DFT results

tetragonal titanium dihydride | DFT (PBEsol) | cell volume per atom: 7 Å³/atom [observed: volume 7.25 Å³/atom (diffraction)]
silicon carbide (SiC) (P3m1), under an applied pressure of 5 GPa | DFT (PBE) | conduction-band effective mass: 0.35 mₑ [observed: SiC (α, wurtzite, P63mc) at ambient pressure: electron mass 0.6 m_e]